First-principles data

formula, symmetry, system, theory, V/N [Å^3/atom], experiment
GaCaLi, #187, -0.8% (0001) biaxial strain, DFT (r2SCAN), 23, -
TiZr2GeO8, #8, at 10 gigapascals, PET-MAD-S 1.6 (machine-learned potential), 12, -
SnSSe, Cm, -, rVV10, 25, -
orthorhombic PtSi, #62, -, DFT-LDA, 15, volume = 14.95 Å³/atom (diffraction)